Simulation summary

DFT-HSE06 run on Cs2SnCl4Br2 [I4/mmm, no. 139] finished: unit-cell parameter a = 7.727 Å, c lattice constant = 10.65 Å, crystallographic density Dx = 3.583 g/cm³, average nearest-neighbor distance = 2.792 Å, shortest interatomic contact = 2.455 Å
DFT-r2SCAN run on CaLaPt4 [F-43m, no. 216], substitutional palladium on the platinum site (Pd_Pt), 1 out of 16 finished: unit-cell parameter a = 7.742 Å, ⟨d⟩ from the doped site to its 6 NNs = 2.738 Å, atomic volume change ΔΩ/Ω0 = 0.009 %
DFT-HSE06 run on RbKAuP [Amm2, no. 38], substitutional tin on the phosphorus site (Sn_P) (4-fold site), 1 out of 8 finished: unit-cell parameter a = 6.741 Å, unit-cell parameter b = 10.22 Å, c lattice constant = 7.386 Å, ⟨d⟩ from the doped site to its 2 NNs = 2.667 Å, atomic volume change ΔΩ/Ω0 = 4.781 %
DFT-r2SCAN run on Mg7InSn2 [I4/mmm, no. 139] finished: unit-cell parameter a = 4.816 Å, c lattice constant = 21.00 Å
DFT-r2SCAN run on Zr2Al3 [Fdd2, no. 43] finished: unit-cell parameter a = 9.594 Å, unit-cell parameter b = 13.95 Å, c lattice constant = 5.566 Å [expt.: a = 9.601, b = 13.906, c = 5.574 Å (on the paper's own axes)]
DFT-r2SCAN run on Nb2Ti3C5 [R-3m, no. 166] finished: unit-cell parameter a = 3.110 Å, c lattice constant = 37.97 Å
rVV10 run on 2H-TaS2 [P63/mmc], Gd substituting for Ta, 12.5% Gd finished: unit-cell parameter a = 3.429 Å, c lattice constant = 12.12 Å, ⟨d⟩ from the doped site to its 6 NNs = 2.674 Å, atomic volume change ΔΩ/Ω0 = 3.807 %
DFT-HSE06 run on CdHg2Zn2S5 [R3m, no. 160] finished: unit-cell parameter a = 4.029 Å, c lattice constant = 49.94 Å, crystallographic density Dx = 5.710 g/cm³, average nearest-neighbor distance = 2.443 Å, shortest interatomic contact = 2.340 Å
DFT-r2SCAN run on lanthanum diselenide [P21/c, no. 14], substitutional sulfur on the selenium site (S_Se) (next to 1 Se), 1 out of 16 finished: unit-cell parameter a = 8.601 Å, unit-cell parameter b = 4.284 Å, c lattice constant = 8.543 Å, mean dopant–nearest-neighbour distance = 2.316 Å, atomic volume change ΔΩ/Ω0 = -0.607 %
DFT-r2SCAN run on SrIr2GaSn [Cmme, no. 67], substitutional bismuth on the tin site (Bi_Sn), 1 out of 6 finished: unit-cell parameter a = 6.235 Å, unit-cell parameter b = 6.229 Å, c lattice constant = 10.70 Å, ⟨d⟩ from the doped site to its 5 NNs = 2.696 Å, atomic volume change ΔΩ/Ω0 = 0.582 %
DFT-r2SCAN run on BeCd3Te4 [I-42m, no. 121] finished: unit-cell parameter a = 6.337 Å, c lattice constant = 12.59 Å, crystallographic density Dx = 5.629 g/cm³, average nearest-neighbor distance = 2.610 Å, mean nearest-neighbour (NN) distance of cadmium for a coordination number of 4 = 2.836 Å
DFT-r2SCAN run on Nb3Au2 [I4/mmm, no. 139], substitutional tungsten on the niobium site (W_Nb) (next to 2 Au and 12 Nb), doped with 3.7% tungsten finished: unit-cell parameter a = 3.396 Å, c lattice constant = 15.29 Å, ⟨d⟩ from the doped site to its 14 NNs = 3.018 Å, atomic volume change ΔΩ/Ω0 = -0.319 %